Formula, Space group, Theory, Volume [Å³/atom], experiment
GaNdSrO4, "Aem2, no. 39", HSEsol, 12.7, -
Ga7YLa8O24, "R-3, no. 148", HSE06, 12.2, -
NbY3N4, "Cmmm, no. 65", r2SCAN, 13.3, -
YLa3Se6, "Ia-3, no. 206", r2SCAN, 32.8, -
FeMgGe2O6, "C2/c, no. 15", r²SCAN+U, 11.2, -
AlF3, "P2_1/m, no. 11", r2SCAN, 13.4, AlF3 (R-3c): volume = 10.92 Å³/atom (diffraction)
Ta4Se9, Cmcm, r²SCAN+rVV10, 23.1, -
RbKNa2Bi2Si2O13C2, "P1, no. 1", r²SCAN+rVV10, 13.3, -